{"formula": "CuAu-ordered In0.5Ga0.5P", "xc": "PET-MAD-S 1.6 (machine-learned potential)", "average volume per atom [Å³/atom]": 22.9}
{"formula": "hexagonal K3Bi", "sg": "P6_3/mmc, no. 194", "xc": "DFT-LDA", "average volume per atom [Å³/atom]": 41.4, "lab value": "volume = 45.17 Å³/atom (diffraction)"}
{"formula": "tetragonal BaO2", "case": "uniaxially strained by -1% along [100]", "xc": "PET-OMat-S (machine-learned potential)", "average volume per atom [Å³/atom]": 17.2, "lab value": "unstrained BaO2 (I4/mmm): volume = 16.52 Å³/atom (diffraction)"}
{"formula": "PbSrZr2O6", "sg": "Fm-3m, no. 225", "xc": "DFT-LDA", "average volume per atom [Å³/atom]": 13.9}